DFT results

lanthanum aluminum oxide [Imma]
functional: GGA-PBEsol
calculated band gap E_g: 3.73 eV
observed: LaAlO3 (perovskite, R-3c): band gap 5.6 eV

IrLiO₆Sr₃ [R-3c], +0.5% (0001) biaxial strain
functional: CHGNet 0.3.0 (machine-learned potential)
strain-induced change in total energy: 0.303 meV per atom
avg. in-plane stress (+ = tension): 0.731 GPa

Ag₂F₅Li₃ [Immm]
functional: r²SCAN
remark: doubtful: it includes the strain energy of another functional's geometry
formation enthalpy: -2.32 eV/atom

Se₈Ti₂VW [Cmm2]
functional: LDA
near-Fermi-level density of states (DOS, window half-width ≈ 0.4 eV): 0.654 states/eV per atom
spin polarisation near the Fermi level: 2.94 %
largest single-site spin moment (m_max): 0.196 Bohr magnetons

O₅SnW [Pm], +0.8% (001) biaxial strain
functional: HSE
calculated band gap E_g: 1.76 eV

titania [P4₂/nmc]
functional: GLLB-SC
remark: doubtful
directional harmonic mean hole mass ⟨1/m_h*⟩⁻¹: 2.235 m_e
observed: TiO2 (anatase, I41/amd): hole mass 0.8 m_e (298 K)

ruthenium oxide [P4₂/mnm]
functional: GGA-PBEsol
near-Fermi-level density of states (DOS, window half-width ≈ 0.2 eV): 0.583 states/eV per atom

Al₈CaCdCo₂ [Cmmm]
functional: GGA-PBE
density: 3.716 g/cm³
avg. NN distance r_NN: 2.529 Å
length of lattice vector a: 7.950 Å
length of lattice vector b: 14.39 Å
unit-cell edge length c: 3.799 Å
average distance from the Cd site to its 2 nearest neighbors: 2.508 Å

nickel [Fm-3m]
functional: optB86b-vdW
net magnetization: 0.64 Bohr magnetons per atom
observed: saturation moment per atom 0.606 μB (extrapolated to 0 K)

B₄N₃P [P-43m]
functional: MACE-MPA-0 (machine-learned potential)
remark: without LO-TO splitting
top zone-centre optical mode: 842 1/cm

CoCuNi₂ [P2/m]
functional: MACE-MPA-0 (machine-learned potential)
wavenumber of the lowest-lying optical phonon at the Brillouin zone centre (negative if imaginary): 109.3 1/cm

GaN₂OP [Cm]
functional: SevenNet-0 (machine-learned potential)
atomic volume: 12.3 Å3/atom

Hf2Sn2TeS3Se4, sheet, +2% biaxial strain in its plane
functional: GGA-PBE
directional harmonic mean hole mass ⟨1/m_h*⟩⁻¹: 0.374 m_e
strain-induced change in total energy: 5.457 meV per atom
mean normal membrane stress (tension positive): 1.039 N/m

CNb₂S₂, ultrathin sheet, uniaxial strain of +3% parallel to the shortest primitive vector, no Poisson relaxation
functional: GGA-PBE
electron work function: 5.62 eV

O₂PbZn [P4/nmm], +2% (001) biaxial strain
functional: PBE0
calculated minimum direct energy gap: 2.669 eV

HfNb₃S₈ [I-42m]
functional: r²SCAN
remark: doubtful: it includes the strain energy of another functional's geometry
formation enthalpy: -0.95 eV/atom

tetragonal barium titanium oxide, uniaxial strain ∥ [110]: -2.4%
functional: GGA-PBEsol
length of lattice vector a: 3.923 Å
unit-cell edge length c: 4.139 Å
density: 6.079 g/cm³
avg. NN distance r_NN: 2.068 Å
shortest Ba–neighbor distance in the first coordination shell: 2.743 Å
distance from barium to the furthest atom in its first coordination sphere: 2.925 Å
observed: unstrained BaTiO3 (P4mm): density 6.017 g/cm³ (theoretical (fully dense) density); unstrained BaTiO3 (tetragonal perovskite, P4mm): a = 3.995, c = 4.033 Å (powder, XRD Rietveld refinement)

boron monophosphide [Fmm2]
functional: LDA
wavenumber of the lowest-lying optical phonon at the Brillouin zone centre (negative if imaginary): 280.8 1/cm

Co₂O₃Zn [C2/m], nonmagnetic calculation
functional: r²SCAN
calculated band gap E_g: 0.00 eV

Al₂AsN [F-43m]
functional: GGA-PBE
remark: doubtful: it includes the strain energy of another functional's geometry
formation enthalpy: -0.49 eV/atom

ScAl2Sb3 [P-6m2]
functional: GGA-PBEsol
density: 5.429 g/cm³
avg. NN distance r_NN: 2.845 Å
length of lattice vector a: 4.102 Å
unit-cell edge length c: 9.742 Å
average distance from the Sb site to its 6 nearest neighbors: 2.873 Å

LaO₆Sc₂Y [Pm], under an applied pressure of 3 GPa
functional: SevenNet-l3i5 (machine-learned potential)
atomic volume: 13.5 Å3/atom

wurtzite Si₀.₅Ge₀.₅ [P6₃mc], uniaxial strain ∥ [0001]: -3.6%
functional: GGA-PBEsol
remark: doubtful; without LO-TO splitting
top zone-centre optical mode: 409 1/cm
observed: Si0.5Ge0.5 (diamond-type random alloy, Fd-3m): highest zone-centre phonon 490 cm⁻¹ (film, 300 K, Raman scattering)

CNZr₂ [P4/mmm], +3% biaxial strain parallel to (100), zero out-of-plane strain
functional: PET-MAD-S 1.6 (machine-learned potential)
wavenumber of the lowest-lying optical phonon at the Brillouin zone centre (negative if imaginary): 175.0 1/cm

Be₃Sn [P-6m2]
functional: r²SCAN
calculated band gap E_g: 0.00 eV

ordered Sc₀.₃₇₅Al₀.₆₂₅N [Pm]
functional: GGA-PBEsol
density: 3.388 g/cm³
avg. NN distance r_NN: 1.924 Å
length of lattice vector a: 5.762 Å
length of lattice vector b: 3.265 Å
unit-cell edge length c: 9.947 Å
conventional unit cell angle β: 90.16 degrees

tetragonal germanium oxide, +2% (100) biaxial strain
functional: GGA-PBEsol
atomic volume: 9.6 Å3/atom
observed: unstrained GeO2 (P42/mnm): volume 9.21 Å³/atom (diffraction)

hexagonal diamond Sn [P63/mmc]
functional: GGA-PBE
atomic volume: 37.2 Å3/atom
observed: Sn (I41/amd): volume 27.06 Å³/atom (298 K, diffraction)

alpha-MnS [Fm-3m], at 6 GPa
functional: r2SCAN+rVV10
remark: not the ground state
calculated band gap E_g: 0.00 eV

cadmium metastannate [Cm], -1% (100) biaxial strain
functional: GGA-PBE
calculated band gap E_g: 0.40 eV
observed: unstrained CdSnO3 (Pnma): optical gap 3.0 eV (at an unstated temperature)

Pb2MgS2Se [P-3m1], on the lattice of Pb2CdS2Se
functional: GGA-PBE
calculated minimum direct energy gap: 0.756 eV

ordered Sn₀.₁₂₅Ge₀.₈₇₅Se [Cm]
functional: GLLB-SC
average electron effective mass: 0.26 m_e